When monoclinic VMo3B4 (Pm) is calculated with HSE06, the density of states N(E) averaged over approximately EF ± 0.4 eV is 0.380 states/eV per atom. We ran r2SCAN on a (110)-oriented film of WRu2Si (ca. 8 Å thick, in the ordered crystal's own setting) and found that its vacuum work function is 4.7 eV. When monoclinic Ca2Ge3O8 (C2/m) is calculated with SevenNet-l3i5 (machine-learned potential), the formation energy is -2.2 eV/atom. We ran r2SCAN on tetragonal Ag4Sn (I4/m) and found that its elastic constant C33 is 109.6 GPa, its elastic constant C44 is 36.41 GPa, its Poisson's ratio (Hill) is 0.390, its speed of sound (longitudinal, polycrystalline) is 3.500 km/s, its transverse acoustic velocity vT in polycrystalline form is 1.486 km/s and its Debye temperature (elastic) is 189.2 K. We ran r2SCAN on a neutral nickel antisite on the gallium site (Ni_Ga) (site 3 of 3) in tetragonal Ca2Ni3CuGa4 (P-4m2) (30-atom cell, chemical potentials of the pure elements) and found that its E_form is 1.2 eV. We ran r2SCAN on a neutral hydrogen interstitial (H_i) in Fischer's salt (K3CoN6O12) (44-atom cell, chemical potentials of the pure elements) and found that its E_form is 0.6 eV. We ran PBEsol on the neutral silver self-interstitial (Ag_i) in orthorhombic Ca2AgN (Cmcm) (32-atom cell, chemical potentials of the pure elements) and found that its E_form is 0.4 eV. We ran r2SCAN+SOC on hexagonal Sc10In3Sb3 (P-62m) and found that its density of states N(E) averaged over approximately EF ± 0.4 eV is 0.728 states/eV per atom. We ran SevenNet-0 (machine-learned potential) on a substitutional calcium impurity at the niobium site (Ca_Nb) in cubic Nb3Sn (substitution level 1/24) and found that its substitution energy is 1.2 eV. We ran optB86b-vdW on a (11-20) slab of trigonal KBiS2 (P-3m1) (8.1 Å thick) and found that its IP is 4.7 eV. We ran N12 on a substitutional gallium impurity at the platinum site (Ga_Pt) in rhombohedral CaPtF6 (R-3) (substitution level 1/4) and found that its calculated maximum gap around the Fermi energy is 2.714 eV and its calculated ε(lowest unoccupied) − ε(highest occupied) is 0.000 eV. When triclinic Pb2CdO2BrCl (P-1) is calculated with LDA, the electron effective mass m* is 0.43 mₑ. We ran r2SCAN on the (101) surface of ScV2 (I4/mmm) (9.0 Å film) and found that its density of states N(E) averaged over approximately EF ± 0.2 eV is 1.046 states/eV per atom. When tetragonal SrHfIr2Al (I-4m2) is calculated with PBEsol, the average volume per atom is 20 Å³ per atom. We ran r2SCAN on a substitutional lithium impurity at the silver site (Li_Ag) (site 1 of 3) in orthorhombic Ba2Ag4Zn3Ga (C222) (substitution level 1/12) and found that its density of states N(E) averaged over approximately EF ± 0.4 eV is 0.503 states/eV per atom. When Zn substituting for Mg in orthorhombic MgGeN2 (Pna21) (1 in 8) is calculated with evGW0@PBEsol, the calculated maximum gap around the Fermi energy is 4.255 eV and the calculated ε(lowest unoccupied) − ε(highest occupied) is 4.255 eV. Experiment gives MgGeN2 (Pna21) a band gap of 4.28 eV (film, optical transmittance). When a (110) slab of tetragonal Ba3SrCa2 (P4/mmm) (9.9 Å thick) is calculated with WC, the density of states N(E) averaged over approximately EF ± 0.2 eV is 1.155 states/eV per atom. We ran PBEsol on a neutral As-on-Sb antisite (site 1 of 2) in Al6P3AsSb2 (Pm) (24-atom cell) and found that its calculated maximum gap around the Fermi energy is 0.696 eV and its calculated ε(lowest unoccupied) − ε(highest occupied) is 0.696 eV. We ran HSEsol on a (11-20) slab of rhombohedral BaBiO3 (6.2 Å thick) (remark: doubtful: it includes the strain energy of another functional's geometry) and found that its γ_surf is 0.7 J/m2. We ran RS-DDH on monoclinic MgLi2SiSe2S2 (C2) and found that its calculated band gap is 4.3 eV. When a (11-20) slab of rhombohedral CsTlO2 (R-3m) (3.5 Å thick) is calculated with r2SCAN, the IP is 4.3 eV. We ran PBEsol on a neutral manganese vacancy defect (Vac_Mn) in trigonal Mn2N (P-31m) (simulation box of 27 atoms) and found that its average outward relaxation of the first-neighbor shell around the defect is 0.046 angstrom and its greatest distance moved by any host atom is 0.088 angstrom. We ran r2SCANh on a substitutional lead impurity at the germanium site (Pb_Ge) (site 4 of 5) in monoclinic SnGe8Si3 (C2) (substitution level 1/24) and found that its calculated maximum gap around the Fermi energy is 0.800 eV and its calculated ε(lowest unoccupied) − ε(highest occupied) is 0.800 eV. We ran PBEsol on a neutral chromium vacancy defect (Vac_Cr) in tetragonal CrMn5Fe2 (I4/mmm) (simulation box of 32 atoms) (remark: doubtful) and found that its density of states N(E) averaged over approximately EF ± 0.4 eV is 1.206 states/eV per atom, its spin polarization near the Fermi level is -0.49 %, its total spin magnetic moment of the cell is 29.17 μB and its largest on-site spin moment is 1.719 μB.